First-principles data

| compound | space group | case | theory | remark | result | experiment |
|---|---|---|---|---|---|---|
| BaO<sub>6</sub>SrTiZr | F-43m | - | PBE | - | volume 13.8 Å³ per atom | - |
| half-Heusler FeSbTi | - | - | PBEsol | - | lattice constant a 5.874 Å; density 7.388 g/cm³; mean distance to the nearest neighbour 2.544 Å; shortest distance between two atoms 2.544 Å | - |
| InAs | P3m1 | neutral Li interstitial, 36-atom cell | PBE | - | theoretical gap between filled and empty levels 0.000 eV | - |
| calcite-type strontium carbonate | - | - | r2SCAN | - | lattice constant a 5.221 Å; lattice constant c 18.39 Å | - |
| Hf<sub>2</sub>S<sub>3</sub>Se<sub>3</sub>Zr | P3m1 | neutral zirconium-on-hafnium antisite defect (Zr<sub>Hf</sub>) (site 1 of 2), 36-atom host supercell, chemical potentials taken from the elemental phases | optB88-vdW | doubtful: it includes the strain energy of another functional's geometry | defect formation energy 0.13 eV | - |
| CdMgAl2Ga2O8 | Imm2 | - | LDA | - | energy of formation -2.68 eV per atom | - |
| Hf<sub>3</sub>S<sub>4</sub>Se<sub>2</sub> | P-3m1 | - | rSCAN | - | theoretical widest gap near the Fermi level 0.797 eV; theoretical gap between filled and empty levels 0.797 eV | - |
| Ge3C | P-6m2 | (11-20) surface, 9.1 Å film | revPBE | doubtful: it includes the strain energy of another functional's geometry | surface energy -0.30 J/m² | - |
| cubic calcium fluoride | - | oxygen at the fluorine position (O<sub>F</sub>), site fraction 1/16 | optB88-vdW | - | net spin moment of the cell 1 μB; largest spin moment on one atom 0.802 μB | - |
| LaMnSi<sub>2</sub> | Cmcm | (001) slab, 10.0-Å-thick slab | r2SCAN+rVV10 | doubtful: it includes the strain energy of another functional's geometry | surface energy 1.50 J/m² | - |
| SnGeSi4 | Cm | (010) surface, 4.0 Å film, hydrogen-capped | PBEsol | - | distance between the film's outermost nuclei other than H 2.356 Å; shortest distance between two atoms other than H 2.340 Å | - |
| fcc sodium | - | - | PET-MAD-S 1.6 (machine-learned potential) | - | volume 37.6 Å³ per atom | Na (Im-3m): volume 37.98 Å³/atom (78 K, diffraction) |
| rock-salt lead sulfide | - | (001) slab, 17.7-Å-thick slab | PW91 | - | theoretical band gap 0.99 eV | bulk PbS (NaCl type, Fm-3m): band gap 0.42 eV (300 K, direct) |
| HfSi<sub>2</sub>Ti | P2<sub>1</sub>/m | zirconium at the hafnium position (Zr<sub>Hf</sub>), ε<sub>biaxial</sub> = +3%, strain plane (100) in the ordered-cell basis, Zr doping level 12.5% | PBE | - | density of states within about 0.4 eV of the Fermi level 0.409 states/eV per atom | - |
| Ag<sub>3</sub>AsCa<sub>3</sub>PSb | P-6 | - | r2SCAN | doubtful: it includes the strain energy of another functional's geometry | energy of mixing from Ca3Ag3P2As and Ca3Ag3Sb2As in the P31m structure 13.02 meV/atom | - |
| fcc titanium | - | neutral monovacancy (V<sub>Ti</sub>), 36-atom host supercell, chemical potentials taken from the elemental phases | MACE-MPA-0 (machine-learned potential) | - | defect formation energy 2.08 eV | Ti (P63/mmc): vacancy formation energy 1.27 eV |
| C<sub>4</sub>Nb<sub>3</sub>Ta | P-6m2 | neutral niobium self-interstitial (Nb<sub>i</sub>), 32-atom simulation cell | PBE | - | largest shift of a host atom 0.162 Å | - |
| Al<sub>2</sub>O<sub>3</sub> (alumina) | R-3 | - | PBE | - | theoretical band gap 5.88 eV | Al2O3 (hR10, R-3c): band gap 8.7 eV (ceramic, >99% purity) |
| cubic tin dioxide | Pa-3 | (001) slab, 5.1-Å-thick slab | RPBE | doubtful: it includes the strain energy of another functional's geometry | surface energy 1.07 J/m² | - |
| Cd<sub>6</sub>SSe<sub>4</sub>Te | P3m1 | neutral missing cadmium atom (V<sub>Cd</sub>) (site 6 of 6), 36-atom simulation cell | PBE | - | mean outward shift of the defect site's first shell of neighbours -0.082 Å; largest shift of a host atom 0.138 Å | - |
| AlIn<sub>2</sub>P<sub>3</sub> | Cc | (010) slab, 18.2-Å-thick slab | PBEsol | - | theoretical band gap 1.11 eV | - |
| MoW | Cmmm | - | r2SCAN | - | theoretical band gap 0.00 eV | - |
| AlIn<sub>3</sub>N<sub>10</sub>Sc<sub>6</sub> | Pm | - | PBE | doubtful: it includes the strain energy of another functional's geometry | energy of mixing from Sc3In2N5 and Sc3Al2N5 in the R-3m structure 25.23 meV/atom | - |
| CsHSO4 | P21/c, #14 | fluorine substitutional on oxygen (FO) (site 3 of 4), site fraction 1/16 | PBE | - | substitution energy 0.36 eV | - |
| Pt<sub>3</sub>S<sub>2</sub>Se<sub>4</sub> | P3m1 | antimony at the sulfur position (Sb<sub>S</sub>) (site 1 of 2), site fraction 1/8 | r2SCAN+D3(BJ) | - | density of states within about 0.4 eV of the Fermi level 0.172 states/eV per atom | - |
| Ge<sub>3</sub>Se<sub>3</sub>Sn<sub>2</sub>Te<sub>2</sub> | Cm | neutral missing germanium atom (V<sub>Ge</sub>) (site 1 of 3), 30-atom host supercell, chemical potentials taken from the elemental phases | vdW-DF-cx | doubtful: it includes the strain energy of another functional's geometry | defect formation energy 0.56 eV | - |
| Li<sub>2</sub>Si<sub>3</sub>Zn | Cm | - | PW91 | - | density of states within about 0.4 eV of the Fermi level 0.166 states/eV per atom | - |
| C<sub>2</sub>MoW | P-6m2 | (11-20) slab, 4.3-Å-thick slab | r2SCAN | - | work function 4.41 eV | - |
| GaSb<sub>3</sub>Se<sub>4</sub>Te<sub>2</sub> | Cm | sheet, 1L | r2SCAN+D3(BJ) | - | mean distance to the nearest neighbour 2.731 Å; height between the outermost atoms 6.758 Å; lattice constant a 4.014 Å; lattice constant b 7.159 Å | - |
| SSe<sub>3</sub>Zn<sub>4</sub> | P-43m | - | MS2 | doubtful: it includes the strain energy of another functional's geometry | energy of mixing from ZnS and ZnSe in the F-43m structure 6.600 meV/atom | - |
| KBiS<sub>2</sub> (potassium bismuth sulfide) | R-3m | (10-10) slab, 7.2-Å-thick slab | HSE06@PBE | - | ionization potential 5.10 eV | - |
| Mo<sub>4</sub>SSe<sub>7</sub> | P3m1 | - | r2SCAN+rVV10 | - | theoretical widest gap near the Fermi level 0.678 eV; theoretical gap between filled and empty levels 0.678 eV | - |